First-principles data

## hexagonal WMo2N3 (#187)
PET-MAD-S 1.6 (machine-learned potential) results
bulk modulus: 306 GPa

## monoclinic Ga3Al3N5Sb (#8)
PET-OMAD-S (machine-learned potential) results
bulk modulus: 127 GPa

## cubic Sr2PbSnO6 (#225)
MACE-MPA-0 (machine-learned potential) results
bulk modulus: 129 GPa

## rhombohedral Al7PAs5Sb (#160)
PET-OMAD-S (machine-learned potential) results
bulk modulus: 66 GPa

## Sr2TiNbO6 (P4/mmm)
SevenNet-0 (machine-learned potential) results
bulk modulus: 163 GPa

## Cu (Fm-3m)
DFT-PBE results
remark: doubtful
bulk modulus: 139 GPa
experiment: bulk modulus = 136.2 GPa (fcc, 300 K, electromagnetic acoustic resonance)

## rhombohedral La2TiBiO6 (#146)
SevenNet-0 (machine-learned potential) results
bulk modulus: 65 GPa

## tetragonal Ba2SrNb3O9 (#123)
SevenNet-l3i5 (machine-learned potential) results
bulk modulus: 168 GPa

## orthorhombic PtPd2Ni3Si3 (#38)
MACE-MPA-0 (machine-learned potential) results
bulk modulus: 181 GPa

## cubic Cu3Ni (#221)
MACE-MPA-0 (machine-learned potential) results
bulk modulus: 139 GPa

## TiNiSi2 (P4/mmm)
DFT-PBEsol results
bulk modulus: 171 GPa

## orthorhombic SnSi5Ge6 (#25)
GFN1-xTB (tight binding) results
bulk modulus: 75 GPa

## orthorhombic Hf3CN2 (#71)
PET-OMat-S (machine-learned potential) results
bulk modulus: 248 GPa

## trigonal Mg3Sb2 (#164), using the Mg3Bi2 cell parameters
DFT-PBEsol results
bulk modulus: 34 GPa
experiment: unstrained Mg3Sb2 (P-3m1): bulk modulus = 36.4 GPa (resonant ultrasound spectroscopy)

## rhombohedral NaAsF4 (#166)
PET-MAD-S 1.6+D3(BJ) (machine-learned potential) results
bulk modulus: 68 GPa

## cubic Li3NbS4 (#215)
DFT-PBEsol results
bulk modulus: 11 GPa

## monoclinic ordered In0.4Al0.6Sb0.2As0.8 (#8)
MACE-MPA-0 (machine-learned potential) results
bulk modulus: 59 GPa

## trigonal Ga3Al3As5Sb (#156)
SevenNet-l3i5 (machine-learned potential) results
bulk modulus: 59 GPa

## Ca4P2O (I4/mmm)
DFT-PBEsol results
bulk modulus: 66 GPa

## trigonal Cd3S2Se (#164)
MACE-MPA-0 (machine-learned potential) results
bulk modulus: 66 GPa

## InGaN2 (R-3m)
MACE-MPA-0 (machine-learned potential) results
bulk modulus: 185 GPa

## monoclinic Sn5Si7 (#8)
PET-OMat-S (machine-learned potential) results
bulk modulus: 56 GPa

## KLaHf2O6 (Pmm2)
MACE-MPA-0 (machine-learned potential) results
bulk modulus: 144 GPa

## chalcopyrite LiInSe2 (I-42d)
DFT-PBEsol results
bulk modulus: 31 GPa